Computed values

| Formula | Space group | System | Method | Result | lab value |
|---|---|---|---|---|---|
| Fe<sub>3</sub>CaO<sub>6</sub> | R3 | - | r2SCAN+U | net magnetization 0.4 Bohr magnetons per atom | - |
| Ru<sub>7</sub>Cu<sub>3</sub>O<sub>20</sub> | Cmmm | - | DFT (r2SCAN) | ΔH<sub>f</sub> -1.0 eV/atom | - |
| CuCsO<sub>2</sub> | Cmcm | - | r2SCAN+rVV10 | theoretical density 4.44 g cm⁻³; energy above the lowest-energy combination of other phases -55 meV per atom; cohesive energy (E<sub>coh</sub>) 3.82 eV/atom | - |
| dirubidium oxide | Pnma | - | DFT (r2SCAN) | volume per atom 24 Å3/atom | Rb2O (Fm-3m): volume 25.52 Å³/atom (diffraction) |
| Co<sub>5</sub>H | I4/m | - | DFT (r2SCAN) | volume per atom 9 Å3/atom | - |
| Ta<sub>3</sub>MgO<sub>5</sub> | P-1 | - | DFT (r2SCAN) | volume per atom 12 Å3/atom | - |
| potassium metagermanate | Cmc2<sub>1</sub> | - | DFT (r2SCAN) | r2SCAN electronic dielectric constant 2.52 | - |
| TaNaCs<sub>2</sub>Te<sub>4</sub> | I-42m | - | r2SCAN+rVV10 | volume per atom 41 Å3/atom | - |
| CuSrTeF | P4/nmm | - | r2SCANh | net magnetization 0.0 Bohr magnetons per atom | - |
| monoclinic LiSm$_2$AuO$_6$ | P2$_1$/c, No. 14 | NM calculation | DFT (PBE) | volume per atom 12 Å3/atom | - |
| Be<sub>2</sub>CoTi | R-3m | - | DFT (r2SCAN) | ΔH<sub>f</sub> -0.2 eV/atom | - |
| LiSiB | F-43m | - | hybrid DFT (HSE06) | ΔH<sub>f</sub> -0.2 eV/atom | - |
| ZnLu<sub>2</sub>BaO<sub>5</sub> | Pmmn | - | DFT (r2SCAN) | ΔH<sub>f</sub> -3.1 eV/atom | - |
| Ca<sub>2</sub>SrTeO<sub>6</sub> | Pc | - | hybrid DFT (HSE06) | computed E<sub>gap</sub> 5.4 eV | - |
| molybdenum dibromide dioxide | Cc | - | r2SCAN+rVV10 | ΔH<sub>f</sub> -1.4 eV/atom | MoO2Br2 (phase not stated): formation enthalpy -150.4 kcal/mol (298 K) |
| Zr<sub>2</sub>Hf | P6/mmm | - | DFT (r2SCAN) | theoretical density 8.82 g cm⁻³; energy above the lowest-energy combination of other phases -30 meV per atom; cohesive energy (E<sub>coh</sub>) 5.94 eV/atom; electronic density of states at the Fermi level N(E<sub>F</sub>) 0.67 per eV per atom | - |